Computed values

- epsilon-FeSi-type NiSi: r2SCAN meta-GGA near-Fermi-level density of states (DOS, window half-width ≈ 0.4 eV) 0.327 states/eV per atom
- WRh3 (P6_3/mmc, hexagonal), point defect Ir_W, 1-in-6 replacement: r2SCAN meta-GGA near-Fermi-level density of states (DOS, window half-width ≈ 0.4 eV) 0.874 states/eV per atom
- Co3Si (P6_3/mmc, hexagonal), point defect Ru_Si, 1-in-6 replacement: OFR2 near-Fermi-level density of states (DOS, window half-width ≈ 0.4 eV) 1.293 states/eV per atom
- La2Pd4As3Te (C222), Sn substituting for As (5-fold site), 1 in 9: HSE06 hybrid DFT near-Fermi-level density of states (DOS, window half-width ≈ 0.4 eV) 0.352 states/eV per atom
- MnPd3 (P6_3/mmc, hexagonal): HSE06 hybrid DFT near-Fermi-level density of states (DOS, window half-width ≈ 0.4 eV) 0.480 states/eV per atom, spin polarisation of the electronic states near the Fermi level -49.75 %, largest local magnetic moment (spin contribution) 4.469 Bohr magnetons; vs experiment: MnPd3 (I4/mmm): ordered moment = 4 μB (for Mn, give or take 0.2, by neutron diffraction, on a polycrystal)
- Mn2FePt2Ni7 (Cmmm, orthorhombic): OFR2 near-Fermi-level density of states (DOS, window half-width ≈ 0.4 eV) 0.731 states/eV per atom, spin polarisation of the electronic states near the Fermi level -17.24 %, largest local magnetic moment (spin contribution) 3.568 Bohr magnetons
- Ti3N (R-3c, rhombohedral): rMS-RPBEl near-Fermi-level density of states (DOS, window half-width ≈ 0.4 eV) 0.747 states/eV per atom
- YNbAsO (P4/nmm, tetragonal): AM05 near-Fermi-level density of states (DOS, window half-width ≈ 0.4 eV) 0.417 states/eV per atom